Calculated properties

* Cs2BaCd2O4 [C2/m], (0 1 0) surface, film 7.9 angstroms in thickness: DFT-r2SCAN ionization potential (IP) 3.66 eV
* Ba3Cu2O5, thin film exposing the (010) face, film thickness ~8 Å, plane indexed on the ordered lattice, Pb replacing the outermost Ba atoms: DFT-HSE06 (remark: doubtful) ionization potential (IP) 4.20 eV
* BeCu2Br4 [I-42m], (1 0 0) surface, film 5.6 angstroms in thickness: sX-LDA ionization potential (IP) 7.63 eV
* ThTlTe2Br [P21/m], (010) surface, 8.9 Å film: N12-SX ionization potential (IP) 5.54 eV
* In5P3Sb2 [C2], (1 0 0) surface, film 14.5 angstroms in thickness: r²SCAN+D3(BJ) ionization potential (IP) 4.53 eV
* Hf2PtSe3Te3, S substituting for Se (site 2 of 3) in a sheet, 1 in 9: DFT-HSE06 ionization potential (IP) 5.26 eV
* TaNbO5 [P21/m], (0 1 0) surface, film 3.8 angstroms in thickness: HSE06@PBE ionization potential (IP) 7.95 eV
* Hg2Zn2S3Te [P3m1], (11-20) surface, film 10.1 angstroms in thickness: DFT-PBEsol ionization potential (IP) 5.05 eV
* BeGeN2 [Pna21], (100) surface, 5.1 Å film: DFT-r2SCAN ionization potential (IP) 5.76 eV
* LiC2HO2 [P-1], (010) surface, 4.7 Å film: r²SCAN+rVV10 ionization potential (IP) 6.49 eV
* CsMoO3 [P21/m], (0 0 1) surface, film 14.2 angstroms in thickness: DFT-r2SCAN ionization potential (IP) 3.25 eV
* RbAlO2 [I-42d], (1 1 0) surface, film 15.8 angstroms in thickness: DFT (LDA) ionization potential (IP) 4.91 eV
* BaPdO3 [P63mc], (11-20) surface, film 11.3 angstroms in thickness: r²SCAN+rVV10 ionization potential (IP) 5.00 eV
* CuGa2AsSe2 [Cmc21], (1 0 0) surface, film 11.9 angstroms in thickness: DFT-PBEsol ionization potential (IP) 4.59 eV
* Gd3CuO6 [P-1], (110) surface, 11.8 Å film: DFT-PBEsol ionization potential (IP) 5.48 eV
* RbAlSbH [R3m], (11-20) surface, film 8.7 angstroms in thickness: r²SCAN+SOC ionization potential (IP) 3.75 eV
* Y2SSe2 [Immm], (0 1 0) surface, film 5.6 angstroms in thickness: mBEEF ionization potential (IP) 6.12 eV
* MgInBr3 [Pnma], (0 1 0) surface, film 3.9 angstroms in thickness: r²SCAN+rVV10 ionization potential (IP) 6.47 eV
* CaAlSi [I41md], (100) surface, 4.2 Å film: DFT-PBEsol ionization potential (IP) 3.13 eV
* Mg3SnSe4 [I-42m], (1 0 0) surface, film 6.1 angstroms in thickness: MS0 ionization potential (IP) 5.46 eV
* Rh2WO6 [P42/mnm], (0 0 1) surface, film 18.0 angstroms in thickness: DFT-HSE06 (remark: doubtful: this k-mesh is coarse for a metal) ionization potential (IP) 4.38 eV
* InGaSe3 [C2/m], free-standing 2D crystal, 2-layer: DFT-r2SCAN ionization potential (IP) 6.31 eV
* InGa5Te4S2 [Cm], sheet, 2 layers: rVV10 (remark: doubtful) ionization potential (IP) 5.40 eV
* MnPt3O8 [R-3m], free-standing 2D crystal, 1-layer: r²SCAN+rVV10 (remark: not the ground state) ionization potential (IP) 7.49 eV
* RbHS [Cmcm], (1 0 0) surface, film 4.9 angstroms in thickness: DFT-HSE06 ionization potential (IP) 5.30 eV
* ZnPS3, Cd_Zn in a sheet, 1/6 substitution: HSEsol ionization potential (IP) 7.00 eV
* Mo2SSe2Te, free-standing 2D crystal: DFT-r2SCAN (remark: doubtful) ionization potential (IP) 5.09 eV
* Ge3Si [P21/m], (0 1 0) surface, 11.8 Å thick hydrogen-passivated film: DFT (LDA) ionization potential (IP) 4.49 eV
* perovskite SrIrO3, (0 0 1) surface, film 11.0 angstroms in thickness: DFT-HSE06 ionization potential (IP) 5.42 eV
* ZrS2 [P21/m], (1 0 0) surface, film 4.8 angstroms in thickness: optB88-vdW ionization potential (IP) 6.18 eV; vs experiment: ZrS2 (P-3m1): ionisation energy = 6.9 eV (single crystal, (001) face, photoemission threshold)
* CsHg2GaSe4, (001) film, about 9 Å thick (on the ordered crystal's own axes), with Cd for the outermost Hg: DFT-HSE06 ionization potential (IP) 6.14 eV
* Cs2RhF4Cl2 [I4/mmm], (100) surface, 6.9 Å film: DFT-PBEsol ionization potential (IP) 6.22 eV